BaAl<sub>2</sub>Te<sub>2</sub>Se<sub>2</sub> (Cccm) / r2SCAN / volume per atom 33.0 Å^3/atom
LiIO<sub>4</sub>·3H<sub>2</sub>O (P6<sub>3</sub>mc) / r2SCAN+rVV10 / volume per atom 9.6 Å^3/atom
AuInSe<sub>2</sub> (I-42m) / HSE06 / volume per atom 29.8 Å^3/atom
Bi2Fe4O9 (Pbam) / r2SCANh / volume per atom 13.5 Å^3/atom [observed: volume 13.34 Å³/atom (diffraction)]
Ba3Mo2O8 (C2/c) / r2SCAN / volume per atom 17.2 Å^3/atom
α-MnS (Fm-3m) / r2SCAN / volume per atom 17.2 Å^3/atom [observed: volume 17.82 Å³/atom (diffraction)]
KZnAsO<sub>4</sub> (I-4) / r2SCAN / volume per atom 17.1 Å^3/atom
Sr<sub>2</sub>NiRh<sub>2</sub> (Cmce) / PBEsol / volume per atom 21.1 Å^3/atom
CaIn3 (Pm-3m) / revTPSS / volume per atom 24.8 Å^3/atom
Bi3Te4 (R-3m) / r2SCAN+rVV10 / volume per atom 34.5 Å^3/atom
CaAl<sub>2</sub>Ge<sub>2</sub> (P-3m1) / r2SCAN / volume per atom 21.5 Å^3/atom [observed: volume 21.68 Å³/atom (293 K, diffraction)]
Li<sub>2</sub>Si<sub>2</sub>O<sub>5</sub> (Ccc2) / r2SCAN+rVV10 / volume per atom 11.2 Å^3/atom [observed: volume 11.23 Å³/atom (293 K, diffraction)]
YNi4P2 (P42/mnm) / r2SCAN / volume per atom 12.7 Å^3/atom
Hf2GaSi (Amm2) / r2SCAN / volume per atom 17.7 Å^3/atom
SiO<sub>2</sub> (C2/m) / r2SCAN / volume per atom 18.9 Å^3/atom [observed: volume 20.74 Å³/atom (diffraction)]
Mn<sub>3</sub>Co<sub>20</sub>B<sub>6</sub> (Fm-3m) / r2SCAN / volume per atom 9.8 Å^3/atom
AlVO<sub>4</sub> (P-1) / HSE06 / volume per atom 11.8 Å^3/atom
Eu<sub>3</sub>Pd<sub>3</sub>ZnAs<sub>4</sub> (Pmmm) / r2SCAN / volume per atom 20.8 Å^3/atom
Ir<sub>2</sub>Si (Pnma) / r2SCAN / volume per atom 13.4 Å^3/atom
stannite Cu<sub>2</sub>HgSnSe<sub>4</sub> (I-42m) / r2SCAN / volume per atom 24.7 Å^3/atom [observed: volume 24.25 Å³/atom (diffraction)]
KCuPO<sub>4</sub>·H<sub>2</sub>O (P2<sub>1</sub>/c) / r2SCAN+U / volume per atom 11.9 Å^3/atom [observed: volume 11.99 Å³/atom (diffraction)]
NaYMnWO<sub>6</sub> (P2<sub>1</sub>) / r2SCAN+U / volume per atom 11.9 Å^3/atom
Ag<sub>2</sub>PO<sub>3</sub>F (C2/c) / r2SCAN / volume per atom 13.4 Å^3/atom [observed: volume 13.63 Å³/atom (293 K, diffraction)]
Cs<sub>3</sub>BAs<sub>2</sub> (C2/c) / r2SCAN+rVV10 / volume per atom 38.3 Å^3/atom